KAu5 in P6/mmm, hexagonal
functional: DFT-PBE
cell volume per atom: 22 A^3/atom
expt.: volume = 20.75 Å³/atom (diffraction)

AlN
functional: DFT-PBEsol
bulk modulus B_0: 201 GPa
expt.: bulk modulus = 210 GPa (wurtzite, 300 K)